{"formula": "CoCuKSe₂", "sg": "Cccm, no. 66", "xc": "r2SCAN", "mean atomic volume [Å^3/atom]": 22.0}
{"formula": "NiSc", "sg": "Pm3̄m, no. 221", "xc": "r2SCAN", "mean atomic volume [Å^3/atom]": 15.6, "lab value": "volume 15.94 Å³/atom (diffraction)"}
{"formula": "GdRh₂Zn", "sg": "Fm3̄m, no. 225", "xc": "PBE", "formation enthalpy [eV atom⁻¹]": -0.58}
{"formula": "Tl2PbCdSe4", "sg": "C2", "case": "compare: mixture", "xc": "RPBE against the same mixture", "RPBE energy relative to the mixture of competing phases [meV per atom]": 78}
{"formula": "O₅V₂", "sg": "C2/m, no. 12", "case": "element: Li", "xc": "r²SCAN+rVV10", "average Li insertion potential [V]": 3.82, "interstitial lithium storage capacity [mAh/g]": 72}
{"formula": "Co₂Se₄Zn", "sg": "P3̄m1, no. 164", "xc": "r2SCAN", "formation enthalpy [eV atom⁻¹]": -0.33}
{"formula": "Al₃H₁₂O₁₂V", "sg": "R3̄, no. 148", "xc": "r²SCAN+rVV10", "mean atomic volume [Å^3/atom]": 7.0}
{"formula": "double perovskite La₂O₆TiZn", "xc": "r2SCAN", "bulk modulus K [GPa]": 165}
{"formula": "Sc3Mg", "sg": "P63/mmc", "xc": "PBE", "largest site-resolved magnetic moment [Bohr magnetons]": 0.18, "saturation magnetization [T]": 0.10, "absolute DOS spin polarization at E_F [%]": 13, "energy change from FM to the most stable non-FM ordering [meV per magnetic atom]": 0.0}
{"formula": "(H3O)F", "sg": "Pnma", "xc": "AFQMC on cohesion (against r²SCAN+rVV10)", "AFQMC correction to the cohesive energy [eV atom⁻¹]": -0.04}
{"formula": "AgInS₆Sn₂", "sg": "I4₁/amd, no. 141", "xc": "r2SCAN", "calculated energy band gap [eV]": 1.19}
{"formula": "Cr₂F₆Li", "sg": "P1, no. 1", "xc": "r²SCAN+U", "volumetric mass density [g/cm3]": 3.52, "energy above the convex hull of competing phases [meV per atom]": 30}